First-principles data

Calculations on BaPbSn2O6 [Amm2] (+1% biaxial strain in the (001) plane, other dimensions held) with PET-OMAD-S+D3(BJ) (machine-learned potential) yield a min. optical phonon freq. at Γ (imag. as negative) of -42.19 cm-1.
Calculations on cubic O₃SrTi [Pm3̄m] (+1.5% biaxial strain in the (001) plane) with PET-OMat-S (machine-learned potential) yield an atomic volume of 12.5 Å3/atom. Experimentally, unstrained O3SrTi (Pm-3m) has a volume of 11.91 Å³/atom (diffraction).
With revPBE, we obtain for a sheet of CrCoSeTe (remark: doubtful) an average DOS within approximately ±0.2 eV of the Fermi level of 0.470 states/eV per atom, a spin polarization ratio near the Fermi energy of 71.93 % and a maximum spin magnetic moment on a single atom of 2.464 μ_B.
With PBE+D3(BJ), we obtain for thenardite (Na₂O₄S) [Fddd] an atomic volume of 12.5 Å3/atom. As measured, it has a volume of 12.67 Å³/atom (diffraction).
Calculations on BaO₉Sr₂Ti₃ [P3̄m1] (-2% biaxial strain in the (0001) plane) with DFT-PBE yield a unit-cell parameter a of 5.508 Å, a lattice constant c of 6.960 Å, a density of 5.449 g/cm^3, an avg. NN distance rNN of 2.125 Å, a shortest O–neighbor distance in the first coordination shell of 1.965 Å and a maximum distance from O to its first-shell neighbors of 1.972 Å.
With DFT-PBEsol, we obtain for GaInTe₃ [P6₃/mmc] an atomic volume of 31.3 Å3/atom.
With DFT-r2SCAN, we obtain for CuLuS₃Sr [Cmcm] (+1.5% biaxial strain in the (001) plane) a ΔE vs. the undeformed cell of 3.762 meV per atom and a mean in-plane stress σ∥ (positive = tensile) of 2.071 GPa.
With PET-MAD-S 1.6+D3(BJ) (machine-learned potential), we obtain for InN₄Sc₃ [C2/m] (C2/m order with 46% unlike pairs) an atomic volume of 11.5 Å3/atom.
Calculations on Ag₃Zn [Pm3̄m] with DFT-PBE yield an atomic volume of 17.1 Å3/atom.
Calculations on F₂Zn [Pbcn] with DFT-r2SCAN yield an atomic volume of 11.4 Å3/atom. When F2Zn (P42/mnm) is measured, the volume is 11.56 Å³/atom (293 K, diffraction).
With revPBE, we obtain for C₂NbTa [P6̄m2] (+1.6% biaxial strain in the (0001) plane) an atomic volume of 13.7 Å3/atom.
Calculations on Ca₂HgMgPd [Imm2] with PET-OMat-S (machine-learned potential) (remark: without LO-TO splitting) yield a maximum zone-center phonon frequency (no LO-TO splitting) of 241 cm-1.
With HSE06@PBE, we obtain for Al2InGaO6 [R3] (-1.6% uniaxial strain along [11-20]) a computed bandgap energy of 4.82 eV.
Calculations on GeO₄Sn [Cc] with PBE+D3(BJ) yield a computed bandgap energy of 2.61 eV.
With DFT-PBE, we obtain for InO₄Ta [Cmmm] (+1% biaxial strain in the (100) plane) an atomic volume of 13.0 Å3/atom. Measurements on unstrained InO4Ta (P2/c) find a volume of 11.98 Å³/atom (diffraction).
Calculations on an ultrathin sheet of InSbSeTe₂ (on the lattice of BiSbSeTe2) with DFT-r2SCAN (remark: doubtful) yield an ionization potential (IP) of 5.16 eV.
With DFT-PBEsol, we obtain for Al₂BaHfO₆ [P2₁/m] a mean bond length between the Hf site and its 4 nearest neighbours of 2.000 Å.
Calculations on Cu₂In₃ [C2/m] with PBEsol+D3(BJ) yield an average DOS within approximately ±0.2 eV of the Fermi level of 0.368 states/eV per atom.
With PET-OMat-S (machine-learned potential), we obtain for In4AlP5 [R3m] a formation enthalpy of -0.29 eV atom⁻¹.
Calculations on 2H-CuInO₂ with GW (G0W0 from PBE) yield a computed Eg (direct) of 1.934 eV.
With DFT (LDA), we obtain for NiRu [P4/mmm] (on the lattice of NiCu) a min. optical phonon freq. at Γ (imag. as negative) of 237.1 cm-1.
Calculations on Ba₃Cd₂Sb₄ [C2/m] (+1% uniaxial strain along [010]) with DFT-PBE yield an atomic volume of 36.2 Å3/atom. Experimentally, unstrained Ba3Cd2Sb4 (C2/m) has a volume of 34.31 Å³/atom (120 K, diffraction).
With DFT (LDA), we obtain for a sheet of GeSc2Te4 (remark: doubtful) a vacuum work function of 5.17 eV.
With DFT-PBEsol, we obtain for an ultrathin sheet of PbS an ionization potential (IP) of 4.42 eV.